Computed values

At the PBE+D3(BJ) level, InB7N8 in Cm shows a volume of 11 Å³ per atom.

At the EAM (force field) level, Fe2Co5Pd3 in P3m1 shows a volume of 13 Å³ per atom.

At the SevenNet-l3i5 (machine-learned potential) level, Ga3InO6 in Cm shows a volume of 12 Å³ per atom.

According to SevenNet-l3i5 (machine-learned potential), W7CrN8 in P3m1 has a volume of 10 Å³ per atom.

According to optB88-vdW, CdCN2 in R-3m has a volume of 14 Å³ per atom. In the lab, it shows a volume of 13.10 Å³/atom (diffraction).

At the MACE-MPA-0 (machine-learned potential) level, HgZnO2 in Cmmm shows a volume of 16 Å³ per atom.

At the DFT (PBE) level, GeSbCl in P3m1 shows a volume of 28 Å³ per atom.

According to DFT (PBEsol), Ti2NiCoO6 in R3 (+3.6% [0001] uniaxial strain) (remark: not the ground state) has a volume of 10 Å³ per atom.

According to PET-OMAD-S (machine-learned potential), GaInAs2 in P3m1 has a volume of 26 Å³ per atom.

At the SevenNet-0 (machine-learned potential) level, Ir2LiNaO4 in P2/m (under biaxial strain of -2.4% in the (010) plane) shows a volume of 11 Å³ per atom.

According to GFN1-xTB (tight binding), B20 CoSi (-4.5% [110] uniaxial strain) has a volume of 11 Å³ per atom.

At the DFT (PBEsol) level, diopside (MgCaSi2O6) (under biaxial strain of -1% in the (001) plane) shows a volume of 11 Å³ per atom. In the lab, unstrained MgCaSi2O6 (C2/c) shows a volume of 10.93 Å³/atom (10 K, diffraction).

According to DFT (PBEsol), Bi2Sr4O in I4/mmm has a volume of 31 Å³ per atom.

At the DFT (PBE) level, Pb2SnTi3O9 in P4/mmm shows a volume of 12 Å³ per atom.

At the r2SCAN meta-GGA level, Cd4S3Se in P3m1 shows a volume of 26 Å³ per atom.

According to WC, SnTi2PbO6 in P4mm has a volume of 13 Å³ per atom.

According to PBE+U, Na11Li3Ni2O9 in P1 has a volume of 13 Å³ per atom.

At the PET-OMat-S (machine-learned potential) level, TaNb2N3 in P-6m2 shows a volume of 11 Å³ per atom.

According to DFT (PBE), HfBaO2F2 in R3m (remark: doubtful) has a volume of 15 Å³ per atom.

At the DFT (PBE) level, NbTl3Se4 in I-43m shows a volume of 33 Å³ per atom.

According to rev-vdW-DF2, TaCrTe4 in P2/m (-1% [010] uniaxial strain) has a volume of 27 Å³ per atom.

According to DFT (PBE), L10 MnNi in P4/mmm (at 9 GPa) (remark: doubtful: the run may have ended in a false, metastable or unconverged electronic or spin state) has a volume of 11 Å³ per atom. In the lab, MnNi (P4/mmm) at ambient pressure shows a volume of 11.89 Å³/atom (diffraction).

According to PET-OMat-S (machine-learned potential), SnZn2Se2Te in I4/mmm has a volume of 24 Å³ per atom.

According to PBE+D3(BJ), BiSbSeTe2 in C2/m (+1.5% biaxial strain in the (100) plane) has a volume of 31 Å³ per atom.